MgSn2O5 (space group No. 63), +2% uniaxial strain along [010] by MACE-MPA-0+D3(BJ) (machine-learned potential) -> cell volume per atom 13.3 Å³/atom
MgCd5Se3Te3 (space group P3m1) by PET-OMAD-S (machine-learned potential) -> cell volume per atom 30.9 Å³/atom
SrNi2GaSi (space group No. 107) by DFT-PBE -> cell volume per atom 17.9 Å³/atom
2H-tungsten(IV) selenide by SevenNet-l3i5+D3(BJ) (machine-learned potential) -> cell volume per atom 20.0 Å³/atom; vs experiment: volume = 20.26 Å³/atom (diffraction)
La2TiScO6 (space group No. 123) by PET-OMat-S (machine-learned potential) -> cell volume per atom 13.0 Å³/atom
Ca3MgF8 (space group Cmmm), -1% biaxial strain in the (010) plane by DFT-PBEsol -> cell volume per atom 12.4 Å³/atom
cubic perovskite lead(II) zirconate by DFT-PBEsol -> cell volume per atom 14.2 Å³/atom; vs experiment: PbZrO3 (Pbam): volume = 14.25 Å³/atom (300 K, diffraction)
RhPb (space group No. 194) by DFT-PBEsol -> cell volume per atom 21.6 Å³/atom; vs experiment: RhPb (P6/mmm): volume = 20.61 Å³/atom (diffraction)
Rb3Ge3Br2ClI6 (space group No. 8), +0.75% biaxial strain in the (001) plane by DFT-PBEsol -> cell volume per atom 37.1 Å³/atom
Gd5Ga2As (space group No. 38) by PBE+U -> cell volume per atom 26.7 Å³/atom
ScGa2Al3N6 (space group No. 12) by DFT (r2SCAN) -> cell volume per atom 9.2 Å³/atom
MnP-type platinum monosilicide, -3.6% biaxial strain in the (001) plane by DFT-PBE -> cell volume per atom 14.8 Å³/atom; vs experiment: unstrained PtSi (Pnma): volume = 14.95 Å³/atom (diffraction)
Sn4CGe3 (space group No. 38) by PET-OMat-S (machine-learned potential) -> cell volume per atom 26.3 Å³/atom
YI (yttrium monoiodide) (space group No. 164) by rVV10 -> cell volume per atom 35.6 Å³/atom
wurtzite ZnS (space group P63mc), +2.4% uniaxial strain along [11-20] by PET-OMAD-S (machine-learned potential) -> cell volume per atom 19.4 Å³/atom; vs experiment: unstrained ZnS (P63mc): volume = 19.81 Å³/atom (diffraction)
ordered Ge0.75Si0.25O2 (space group No. 12), -1% uniaxial strain along [001] by LAK -> cell volume per atom 9.0 Å³/atom
Au3Ag5Sn8 (space group No. 6) by MACE-MPA-0 (machine-learned potential) -> cell volume per atom 24.0 Å³/atom
Sr3NCl3 (space group No. 221) by PET-OMat-S+D3(BJ) (machine-learned potential) -> cell volume per atom 26.4 Å³/atom
PbAu2ZrSe4 (space group No. 44) by DFT-PBE -> cell volume per atom 27.1 Å³/atom
Ruddlesden-Popper distrontium stannate (space group No. 139) by PET-OMAD-S (machine-learned potential) -> cell volume per atom 14.7 Å³/atom
ordered Zr0.4Ti0.6N (space group No. 166) by PET-OMat-S (machine-learned potential) -> cell volume per atom 10.6 Å³/atom
ordered TiSi0.625Ge0.375 (space group No. 6), -1% biaxial strain in the (001) plane by DFT-PBEsol -> cell volume per atom 14.6 Å³/atom
baddeleyite titanium(IV) oxide by PET-MAD-S 1.6 (machine-learned potential) -> cell volume per atom 9.8 Å³/atom; vs experiment: volume = 8.68 Å³/atom (diffraction)
Ga6AlAs6Sb (space group No. 8) by GFN1-xTB (tight binding) -> cell volume per atom 24.3 Å³/atom
NaAgClBr (space group R3m) by RPBE -> cell volume per atom 26.5 Å³/atom
Cu2HgSnS4 (space group No. 121) by SevenNet-0 (machine-learned potential) -> cell volume per atom 22.0 Å³/atom
Ti3Nb2N5 (space group Immm) by DFT-PBEsol -> cell volume per atom 9.8 Å³/atom
ordered Mo0.5W0.5Se3 (space group No. 99) by PET-OMAD-S (machine-learned potential) (remark: doubtful: it relaxed to a cell whose proportions differ from the given one's by over 8%) -> cell volume per atom 32.1 Å³/atom
ordered GeS1.75Se0.25 (space group No. 160) by MACE-MPA-0 (machine-learned potential) -> cell volume per atom 20.3 Å³/atom
MgAl2S4 (magnesium thioaluminate) (space group No. 227) by DFT-PBEsol -> cell volume per atom 18.7 Å³/atom; vs experiment: MgAl2S4 (Pnma): volume = 19.10 Å³/atom (diffraction)
ScInAlN3 (space group No. 44), -1.5% uniaxial strain along [001] by DFT-PBE -> cell volume per atom 11.0 Å³/atom
Zn6S4SeTe (space group No. 156) by DFT (LDA) -> cell volume per atom 20.6 Å³/atom